DFT results

MgO (P63mc), at 600 K
functional: DFT (r2SCAN)
κ_lat: 40 W/m·K
lattice contribution to thermal conductivity in the isotopically pure limit: 42 W/m·K
lattice thermal conductivity of a polycrystal with 100 nm grains: 30 W/m·K
phonon thermal diffusivity: 12 mm²/s
constant-volume volumetric heat capacity ρc_v: 3.20 MJ/(m³ K)
heat-capacity-weighted anharmonic linewidth-to-frequency ratio in percent: 1.1

BaSi6ON8 (Imm2), T = 600 K
functional: DFT (r2SCAN)
κ_lat (a axis): 6.7 W/m·K
κL,b: 6.5 W/m·K
κL along c: 8.9 W/m·K

Cu2HgSiS4 (Pmn21), at 300 K
functional: DFT (r2SCAN)
κ_lat: 1.6 W/m·K
lattice contribution to thermal conductivity in the isotopically pure limit: 1.6 W/m·K
lattice thermal conductivity of a polycrystal with 100 nm grains: 0.85 W/m·K
phonon thermal diffusivity: 0.81 mm²/s
constant-volume volumetric heat capacity ρc_v: 1.92 MJ/(m³ K)
heat-capacity-weighted anharmonic linewidth-to-frequency ratio in percent: 4.1

MnCa2As2 (Cmc21), T = 300 K
functional: DFT (r2SCAN)
κ_lat (a axis): 3.8 W/m·K
κL,b: 2.3 W/m·K
κL along c: 3.0 W/m·K

SnCs2Ge3O9 (P63/m), T = 600 K
functional: DFT (r2SCAN)
κ_lat (a axis): 1.0 W/m·K
κL,b: 1.0 W/m·K
κL along c: 1.4 W/m·K

CrMoF6 (R-3), at 300 K
functional: r2SCAN+U
κ_lat (a axis): 9.8 W/m·K
κL,b: 9.8 W/m·K
κL along c: 14 W/m·K

NbCuO3 (P21/c), T = 300 K
functional: DFT (r2SCAN)
κ_lat (a axis): 3.8 W/m·K
κL,b: 3.4 W/m·K
κL along c: 2.7 W/m·K

CdI2-type tin diselenide, T = 300 K
functional: r2SCAN+rVV10
κ_lat: 7.0 W/m·K
lattice contribution to thermal conductivity in the isotopically pure limit: 7.1 W/m·K
lattice thermal conductivity of a polycrystal with 100 nm grains: 4.6 W/m·K
phonon thermal diffusivity: 4.6 mm²/s
constant-volume volumetric heat capacity ρc_v: 1.51 MJ/(m³ K)
heat-capacity-weighted anharmonic linewidth-to-frequency ratio in percent: 1.5
lab value: thermal conductivity 0.9 W/(m K) (single crystal, along c, 300 K, laser flash)

MgZnTeSe (R3m), at 300 K
functional: r2SCAN+rVV10
κ_lat: 14 W/m·K
lattice contribution to thermal conductivity in the isotopically pure limit: 14 W/m·K
lattice thermal conductivity of a polycrystal with 100 nm grains: 6.5 W/m·K
phonon thermal diffusivity: 9.5 mm²/s
constant-volume volumetric heat capacity ρc_v: 1.43 MJ/(m³ K)
heat-capacity-weighted anharmonic linewidth-to-frequency ratio in percent: 0.87

columbite-type nickel niobate, T = 600 K
functional: r2SCAN+U
κ_lat: 3.5 W/m·K
lattice contribution to thermal conductivity in the isotopically pure limit: 3.6 W/m·K
lattice thermal conductivity of a polycrystal with 100 nm grains: 3.0 W/m·K
phonon thermal diffusivity: 1.0 mm²/s
constant-volume volumetric heat capacity ρc_v: 3.40 MJ/(m³ K)
heat-capacity-weighted anharmonic linewidth-to-frequency ratio in percent: 4.1

InMg2CuS4 (I-42m), T = 600 K
functional: DFT (r2SCAN)
κ_lat (a axis): 3.9 W/m·K
κL,b: 3.9 W/m·K
κL along c: 2.9 W/m·K

TaRb3S4 (Pnma), T = 300 K
functional: r2SCAN+rVV10
κ_lat (a axis): 0.34 W/m·K
κL,b: 0.35 W/m·K
κL along c: 0.30 W/m·K